When trigonal CaZn2AsBi [#156] is calculated with DFT-LDA, the calculated band gap Eg is 0.00 eV.

We ran DFT-LDA on AuO2 [Fmmm] (-1.5% biaxial strain in the (001) plane) and found that its calculated band gap Eg is 0.00 eV.

We ran DFT (PBE) on tetragonal Ba2HfZrO6 [#123] (cell parameters taken from Pb2HfZrO6) and found that its calculated band gap Eg is 3.40 eV.

When tetragonal Cd2HgTe3 [#119] is calculated with WC, the calculated band gap Eg is 0.34 eV.

We ran DFT (PBEsol) on cubic La3InB [#221] (cell parameters taken from La3InC) and found that its calculated band gap Eg is 0.00 eV.

We ran GW (G₀W₀@PBE) on perovskite potassium magnesium fluoride [#221] (under uniaxial strain of +3% in the [110] direction) and found that its calculated band gap Eg is 11.21 eV.

We ran mBJ on tetragonal Mg5Se4Te [#119] and found that its calculated band gap Eg is 3.09 eV.

When β-bismuth monoiodide (biaxially strained by +1% in the (100) plane) is calculated with GLLB-SC, the calculated band gap Eg is 1.13 eV. When BiI (C2/m) is measured, the band gap is 0.14 eV (ARPES on cleaved).